DFT results

HSE06 predicts that Mg1 O4 Ru1 (Pnc2) ((001) in-plane biaxial strain of +1.6%, no out-of-plane cell relaxation) (remark: doubtful: it relaxed to a cell whose proportions differ from the given one's by over 8%) has a theoretical electronic band gap of 0.95 eV.

r²SCAN gives Hg1 O6 Ti2 Zn1 (R3) (remark: doubtful: the cell and its end members may not have kept one structure) a formation energy referenced to the R-3 phases of ZnTiO₃ and HgTiO₃ of 17.08 meV per atom.

TM predicts that ZrV4W (F-43m) (on the lattice of TiV4W) has a mean density of states in a window of roughly ±0.2 eV centred on EF of 1.364 states/eV per atom.

r²SCAN gives Al1 Ga2 N3 (P6₃mc) a lowest zone-center optical phonon frequency (negative if imaginary) of 82.92 cm-1, an average lattice thermal conductivity at 300 K of 159.8 W/mK, a lattice thermal conductivity perpendicular to the c axis at 300 K of 186.6 W/mK, a c-axis component of the lattice thermal conductivity tensor at 300 K of 106.2 W/mK and an isotropic average of the lattice thermal conductivity tensor at 300 K in the absence of isotopic disorder of 175.0 W/mK.

PBEsol gives Br2 Ca1 H4 S2 (C2/m) a cell volume per atom of 20.8 Å³ per atom.

r²SCAN gives Cd2 Hg2 S1 Se3 (C2) a cell volume per atom of 28.3 Å³ per atom.

r²SCAN predicts that CuAuZnSnSe4 (I-4) has a density of 6.448 g/cc, a mean nearest-neighbour (NN) spacing of 2.469 angstrom, an a of 5.809 angstrom, a c of 11.61 angstrom and a mean distance between the tin site and the 4 closest atoms of 2.594 angstrom.

mBEEF predicts that InAl3P2Sb2 (P-4m2) has a direction-averaged hole mass mh (harmonic mean) of 0.249 m_0.

PBEsol predicts that In3Ga5Sb8 (R3m) has a cell volume per atom of 30.8 Å³ per atom.

PBEsol predicts that Y2Pt3Zn (R-3m) has an elastic stiffness c33 of 265.5 GPa, an elastic stiffness c44 of 38.33 GPa, a ħω_p (directional average) of 4.014 eV, a free-carrier plasma energy in the ab plane of 3.383 eV, an intraband plasma frequency ωp (E ∥ c) of 5.044 eV and a direction-averaged resistivity scaling figure of merit (ρ0λ) of 15.79 10⁻¹⁶ Ω m².

r²SCAN gives YBiOS2 (Ima2) a me* of 0.26 m_0.

HSE06 gives Ga1 Ru1 Sc1 (Cmcm) a mean density of states in a window of roughly ±0.2 eV centred on EF of 0.164 states/eV per atom, a Voigt–Reuss–Hill shear modulus of 64.56 GPa, a Young's modulus E in the Hill approximation of 158.3 GPa, a VRH Poisson's ratio of 0.226, an isotropic aggregate VP of 5.050 km s⁻¹ and a transverse elastic wave velocity in the polycrystal of 3.003 km s⁻¹.

PET-MAD-S 1.6 (machine-learned potential) predicts that As1 Hf1 Sb1 (P4/nmm) has a bulk modulus B of 105 GPa.

GW (G₀W₀@r2SCAN) gives PtO2 (P63mc) (+2% biaxial strain in the (0001) plane) a theoretical minimum direct band gap of 3.171 eV.

HSE06 gives Sn2GeSTe2 (P3m1) (at 4 GPa) a theoretical electronic band gap of 0.28 eV.

SCAN predicts that Al1 Ir1 Mg1 Ti1 (F-43m) has a theoretical minimum direct band gap of 1.328 eV.

PET-MAD-S 1.6 (machine-learned potential) gives epsilon-TaN (P-62m) (at 6 GPa) (remark: without LO-TO splitting) a highest optical phonon frequency at Γ of 737 cm-1.

r2SCAN+rVV10 predicts that 2H-WSe₂ (remark: doubtful) has a c-axis component of the lattice thermal conductivity tensor at 300 K of 2.639 W/mK. When it is measured, the thermal conductivity is 2.2 W/(m K) (along c, 295 K, time-domain thermoreflectance).

LDA gives calcite CaCO₃ (R-3c) a theoretical electronic band gap of 4.90 eV.

PBEsol predicts that F6 Pb1 Ti1 (Fm-3m) (-3% axial strain in the [001] direction) has a cell volume per atom of 19.6 Å³ per atom.

LDA gives IrSi2 (I4/mcm) a lowest zone-center optical phonon frequency (negative if imaginary) of 86.70 cm-1.

HSE06+BSE predicts that Be1 S2 Zn1 (R3m) (under biaxial strain of -0.8% in the (0001) plane) has a n_BSE(589 nm) of 2.517.

HSE06 predicts that Hf2 Nb5 (R-3m) has a cell volume per atom of 19.1 Å³ per atom.

vdW-DF-cx predicts that PdGeS4 (P2/m) (remark: without LO-TO splitting) has a highest optical phonon frequency at Γ of 351 cm-1.

rVV10 predicts that TiHfSSe3 (P3m1) has a lowest zone-center optical phonon frequency (negative if imaginary) of 24.90 cm-1.

DD-r2SCANH predicts that Cd1 K1 Rb1 Te2 (I-4m2) has a theoretical electronic band gap of 1.65 eV.

PBEsol gives In1 N1 Y2 (P6₃/mmc) a room-temperature resistivity of 39.2 micro-ohm cm.

LDA predicts that Ga2 Hg1 La1 Pd1 (I-4m2) has a mean density of states in a window of roughly ±0.2 eV centred on EF of 0.626 states/eV per atom.

HSE06 gives ordered Mg₀.₇₅Hg₀.₂₅S (Cmmm) a longest Mg bond length in the first coordination shell of 2.652 angstrom.

r2SCAN-L gives cubic BaFeO3 (Pm-3m) (-1.2% biaxial strain in the (111) plane) a cell volume per atom of 11.9 Å³ per atom. When unstrained BaFeO3 (R3m) is measured, the volume is 13.08 Å³/atom (293 K, diffraction).

PET-OMAD-S+D3(BJ) (machine-learned potential) gives Zn2Pb3Te5 (I-4m2) an enthalpy of formation of -0.05 eV atom⁻¹.

HSE06 predicts that Bi1 Te2 (C2/m) has a theoretical electronic band gap of 0.33 eV.